First-principles data

Q: What does HSE06@PBE give for a free-standing 2D crystal of ordered GaSe0.5S0.5 (in-plane εxx = εyy = +2%)?
A: The calculated direct gap Eg,dir is 2.491 eV.

Q: What does PBEsol+U give for CdGeTi2O6 (R3) (on the lattice of MgGeTi2O6)?
A: The calculated direct gap Eg,dir is 1.924 eV.

Task: estimate the HSE06 hybrid DFT result for In2PAs (P-4m2) (-1.2% biaxial strain in the (001) plane).
Answer: calculated direct gap Eg,dir 0.943 eV

Q: What does PBE0@PBE give for Li2BiAsSnS6 (P3)?
A: The calculated direct gap Eg,dir is 2.659 eV.

Task: estimate the HSE06 hybrid DFT result for tantalum niobium vanadium oxide (TaNb2VO10) (Pm) (pressure: 12 GPa).
Answer: calculated direct gap Eg,dir 3.468 eV

Q: What does HSE06@PBE give for ZnGePAs (I212121)?
A: The calculated direct gap Eg,dir is 1.296 eV.

Q: What does r2SCAN meta-GGA give for hexagonal WSi2 (P6_222) (under biaxial strain of +1.5% in the (10-10) plane)?
A: The calculated direct gap Eg,dir is 0.746 eV.

When KTaO3 (Pm-3m) is measured, the smallest direct gap is 4.35 eV (single crystal, spectroscopic ellipsometry).
Task: estimate the GGA-PBE result for potassium tantalum oxide (KTaO3) (R-3).
Answer: calculated direct gap Eg,dir 4.736 eV

Q: What does AM05 give for strontium zirconium titanium oxide (Sr3Zr2TiO9) (Cmmm) (sheared by +2.25% between the [010] and [100] axes)?
A: The calculated direct gap Eg,dir is 2.825 eV.

Q: What does r2SCAN meta-GGA give for Sb2CO5 (Imm2)?
A: The calculated direct gap Eg,dir is 1.682 eV.

Q: What does r²SCAN0 give for ScSnGeSbSe5 (P3m1) ((0001) in-plane biaxial strain of +2%, no out-of-plane cell relaxation)?
A: The calculated direct gap Eg,dir is 1.714 eV.

In the lab, Mg0.25Zn0.75O (alloy, P63mc) shows a band gap of 3.83 eV (film, optical absorption).
Q: What does GGA-PBE give for ordered Mg0.25Zn0.75O (I-42m) (under biaxial strain of -0.75% in the (100) plane)?
A: The calculated direct gap Eg,dir is 1.274 eV.

Task: estimate the DFT-LDA result for TiSi3C4 (P3m1) (lattice parameters set to ZrSi3C4 values).
Answer: calculated direct gap Eg,dir 1.043 eV

Q: What does GGA-PBE give for TiSi3O8 (C2/m)?
A: The calculated direct gap Eg,dir is 1.773 eV.

When SiO2 (P42/mnm) is measured, the optical gap is 8.75 eV (single crystal, 290 K, optical absorption threshold).
Q: What does GGA-PBEsol give for alpha-quartz SiO2?
A: The calculated direct gap Eg,dir is 6.032 eV.

Experiment gives LiBr (Fm-3m) at ambient pressure an optical gap of 7.2 eV (lowest absorption peak).
Task: estimate the PBE+D3(BJ) result for B1 LiBr (pressure: 1.5 GPa).
Answer: calculated direct gap Eg,dir 5.453 eV